DFT (PBEsol) gives trigonal IrPt3Al6 in P3m1 a V/N of 16 Å³/atom.
DFT (PBEsol) predicts that In2PAs in Ima2 has a V/N of 27 Å³/atom.
SevenNet-l3i5+D3(BJ) (machine-learned potential) predicts that 2H delafossite AgAlO2 (+4.5% (0001) biaxial strain) has a V/N of 12 Å³/atom. Experiment gives unstrained AgAlO2 (P63/mmc) a volume of 11.09 Å³/atom (diffraction).
DFT (r2SCAN) predicts that trigonal Hg3SSeTe in P3m1 has a V/N of 30 Å³/atom.
PBE+U gives NaLuCo6O8 in R-3 a V/N of 11 Å³/atom.
DFT (PBE) gives cubic Ba2YNbO6 in Fm-3m (-0.75% (001) biaxial strain) a V/N of 15 Å³/atom. When unstrained Ba2YNbO6 (Fm-3m) is measured, the volume is 14.99 Å³/atom (diffraction).
DFT (r2SCAN) predicts that orthorhombic Al2TeS in Fmmm (P = 1 GPa) has a V/N of 25 Å³/atom.
DFT (PBE) gives triclinic KNa7B4O10 in P1 a V/N of 12 Å³/atom.
DFT (PBE) predicts that hexagonal LaH2F in P6/mmm (-2% [11-20] uniaxial strain) has a V/N of 17 Å³/atom.
DFT (PBEsol) gives orthorhombic SnC in Pmma a V/N of 17 Å³/atom.
DFT (PBEsol) gives orthorhombic Cd2ZnS2Se in Imm2 a V/N of 24 Å³/atom.
PET-OMat-S (machine-learned potential) gives tetragonal Eu2SeTe in P4/mmm a V/N of 32 Å³/atom.
DFT (r2SCAN) predicts that R8 Ge in R-3 has a V/N of 21 Å³/atom. Measurements on Ge (Fd-3m) find a volume of 22.63 Å³/atom (diffraction).
DFT-LDA predicts that hexagonal Y2InGaO6 in P-6m2 (P = 6 GPa) has a V/N of 13 Å³/atom.
DFT (r2SCAN) predicts that trigonal Hg2SeTe in P3m1 has a V/N of 33 Å³/atom.
DFT (PBEsol) predicts that orthorhombic Ti4V4CN7 in Amm2 has a V/N of 9 Å³/atom.
PET-MAD-S 1.6 (machine-learned potential) predicts that rock-salt SrS in Fm-3m has a V/N of 28 Å³/atom. Experiment gives it a volume of 27.14 Å³/atom (diffraction).
DFT-LDA gives hexagonal FeTe in P63/mmc a V/N of 17 Å³/atom. As measured, FeTe (P63/mmc) has a volume of 17.67 Å³/atom (diffraction).
DFT-LDA predicts that WC-type NbN has a V/N of 10 Å³/atom. Experimentally, NbN (P-6m2) has a volume of 10.44 Å³/atom (diffraction).
MACE-MPA-0 (machine-learned potential) predicts that trigonal WMoAl10 in P312 (-1% (0001) biaxial strain) has a V/N of 15 Å³/atom.
DFT (r2SCAN) gives YPaO4 in I41/amd (+4.5% biaxial strain in the (001) plane) a V/N of 14 Å³/atom.
SevenNet-0 (machine-learned potential) predicts that rhombohedral Cd3Zn2Se5 in R3m has a V/N of 27 Å³/atom.
GFN1-xTB (tight binding) predicts that rhombohedral SnGe6Si in R3m has a V/N of 25 Å³/atom.
DFT (r2SCAN) predicts that hcp Pd in P63/mmc has a V/N of 15 Å³/atom. In the lab, Pd (Fm-3m) shows a volume of 14.75 Å³/atom (diffraction).